Computed values

α-NiS (space group P63/mmc)
functional: DFT (PBEsol)
volume: 12.7 A^3/atom
experimental value: volume 13.60 Å³/atom (diffraction)

Ir$_3$V (space group I4/mmm)
functional: PET-MAD-S 1.6 (machine-learned potential)
volume: 13.9 A^3/atom
experimental value: Ir3V (Pm-3m): volume 13.85 Å³/atom (diffraction)

NbTiGe$_2$Si$_2$ (space group C2)
functional: DFT (PBEsol)
volume: 14.9 A^3/atom

zinc-blende gallium nitride
functional: DFT (PBE)
volume: 11.8 A^3/atom
experimental value: GaN (P63mc): volume 11.52 Å³/atom (diffraction)

Ba2Sn (space group Pnma)
functional: DFT (PBEsol)
volume: 42.0 A^3/atom

rock-salt scandium monosulfide
functional: DFT (PBEsol)
volume: 17.0 A^3/atom
experimental value: volume 17.23 Å³/atom (diffraction)

2H-tungsten ditelluride
functional: rev-vdW-DF2
volume: 25.5 A^3/atom

aluminum (space group Fm-3m)
functional: MACE-MPA-0 (machine-learned potential)
volume: 16.5 A^3/atom
experimental value: volume 16.60 Å³/atom (diffraction)

H2CdO2 (space group P-3m1)
functional: r²SCAN+rVV10
volume: 9.7 A^3/atom
experimental value: H2CdO2 (Cm): volume 9.85 Å³/atom (diffraction)

sinoite (disilicon dinitride oxide)
functional: r²SCAN+rVV10
volume: 11.8 A^3/atom
experimental value: volume 11.76 Å³/atom (diffraction)

Al$_4$PAs$_3$ (space group Pm)
functional: DFT (r2SCAN)
volume: 22.3 A^3/atom

TaRhO$_4$ (space group I4$_1$md)
functional: MACE-MPA-0 (machine-learned potential)
volume: 11.6 A^3/atom

MgCdZnS2O (space group Cmc21)
functional: SevenNet-l3i5 (machine-learned potential)
volume: 19.1 A^3/atom

InGa3N4 (space group P-43m)
functional: SevenNet-l3i5 (machine-learned potential)
volume: 12.8 A^3/atom

Sn$_3$PbO$_4$ (space group Pmm2)
functional: DFT-LDA
volume: 17.2 A^3/atom

Cs3BrI2 (space group P4/mmm)
functional: DFT (PBEsol)
volume: 43.3 A^3/atom

cubic perovskite rubidium tin iodide
functional: PET-OMAD-S (machine-learned potential)
volume: 45.6 A^3/atom
experimental value: RbSnI3 (Pnma): volume 41.84 Å³/atom (diffraction)

Ti$_3$C$_2$N (space group Immm)
functional: DFT (PBEsol)
volume: 9.7 A^3/atom

CdInGaS4 (space group Ama2)
functional: DFT (PBEsol)
volume: 24.0 A^3/atom
experimental value: CdInGaS4 (P3m1): volume 24.13 Å³/atom (diffraction)

BiSbSeTe2 (space group C2/m)
functional: PBE+D3(BJ)
volume: 30.6 A^3/atom

Al$_3$GaP$_4$ (space group Cc)
functional: PET-OMat-S (machine-learned potential)
volume: 20.9 A^3/atom

Zn$_4$MgO$_5$ (space group Cm)
functional: DFT (PBEsol)
volume: 11.8 A^3/atom

Zn$_2$SeS (space group P-4m2)
functional: Stillinger-Weber (force field)
volume: 21.5 A^3/atom

ZnPd$_3$ (space group P6$_3$/mmc)
functional: DFT (PBE)
volume: 15.0 A^3/atom

MoW$_2$Ge$_6$ (space group C222)
functional: DFT (PBEsol)
volume: 14.9 A^3/atom

RuNiCo$_6$Si$_{16}$ (space group Fm-3m)
functional: GFN1-xTB (tight binding)
volume: 14.2 A^3/atom

PtZrSi$_2$ (space group Pmn2$_1$)
functional: DFT (PBEsol)
volume: 15.5 A^3/atom

NiCo (space group Fd-3m)
functional: DFT (PBEsol)
volume: 10.4 A^3/atom

hexagonal Gd2O3 (space group P-3m1)
functional: DFT (PBE)
volume: 14.5 A^3/atom
experimental value: Gd2O3 (Ia-3): volume 15.70 Å³/atom (diffraction)

ferroelectric lithium niobate
functional: MACE-MPA-0 (machine-learned potential)
volume: 11.2 A^3/atom
experimental value: volume 10.63 Å³/atom (293 K, diffraction)

Nb$_2$Ta$_3$C$_5$ (space group Cm)
functional: DFT (PBEsol)
volume: 11.3 A^3/atom

B2 TiCo
functional: DFT (PBE)
volume: 13.3 A^3/atom